First-principles data

La₃Pt₂ (R3̄) was studied in GGA-PBEsol, where its atomic volume equals 26.7 A^3/atom.
Within MEAM (force field), the (110) rocksalt niobium(IV) carbide surface (Fm3̄m) (14.3 Å slab) is found to have a surface energy of 2.66 J/m². In the lab, NbC (Fm-3m) shows a mean surface energy of 2.35 J/m².
A (100) film of NiGe (about 8 Å thick, with Si for the outermost Ge) was studied in GGA-PBEsol, where its theoretical E_gap equals 0.00 eV.
Within AM05, Ga replacing Ge (site 2 of 2) in GeSi₇ (Pm) (1 in every 4 substituted) (remark: doubtful: it includes the strain energy of another functional's geometry) is found to have a substitution energy E_sub of 0.59 eV.
Within GGA-PBE, the (001) face of elemental silicon (Si) (9.5 Å film with H-terminated surfaces) is found to have a surface energy referenced to the bulk and molecular H₂ of 0.475 J/m².
Sb replacing Si in Ge₃Si₃N₈ (R3̄m) (1 in every 6 substituted) was studied in GGA-PBE (remark: doubtful: it includes the strain energy of another functional's geometry), where its substitution energy E_sub equals 6.95 eV.
Within SevenNet-0 (machine-learned potential), the (110) YHg surface (Pm3̄m) (15.6 Å slab) is found to have a surface energy of 0.62 J/m².
the (112̄0) Na₂PdC₂ surface (P3̄m1) (6.7 Å slab) was studied in LDA, where its theoretical direct gap Eg,dir equals 0.561 eV. In the lab, bulk Na2PdC2 (P-3m1) shows a smallest direct gap of 2.09 eV (powder, diffuse reflectance).
Within GGA-PBEsol, Cl replacing Te (site 4 of 4) in Cd₃HgTe₄ (R3m) (1 in every 16 substituted) is found to have a cell parameter a of 4.607 Å, a unit-cell parameter c of 44.98 Å, an average distance from the dopant site to its 4 nearest neighbors of 2.880 Å and a relative variation of the volume per atom of 0.408 %.
the (112̄0) NaSnP surface (P6₃mc) (5.8 Å slab) was studied in HSE06@PBE, where its theoretical direct gap Eg,dir equals 1.602 eV.
LaYSc₂O₆ (Cm) was studied in GGA-PBEsol, where its minimum distance between any two atoms equals 1.987 Å.
Within r²SCAN+D3(BJ)-ATM, Zn replacing Al in CuAu-ordered AlGaN₂ (1 in every 8 substituted) (remark: doubtful: the moment doesn't fit the electron count, so bands are partly filled on this k-mesh) is found to have a theoretical widest DOS gap near the Fermi level EF of 2.972 eV and a theoretical energy gap between occupied and unoccupied states of 0.000 eV.
Within GGA-PBEsol, the (11-20) surface of InGa2As2Sb (P3m1) (6.4 Å film) is found to have a VBM depth below vacuum of 4.83 eV.
Within GGA-PBEsol, the (11-20) surface of In4GaP3As2 (R3m) (4.2 Å film) is found to have a theoretical direct gap Eg,dir of 1.831 eV.
HfMoN₂ (P6̄m2) was studied in GGA-PBEsol, where its Debye temperature (elastic) equals 612.5 K.
Within PBEsol+D3(BJ), the (112̄0) face of magnesium silicon arsenide (MgSiAs₂) (P3m1) (8.0 Å slab) (remark: doubtful: it includes the strain energy of another functional's geometry) is found to have a surface energy of 0.60 J/m².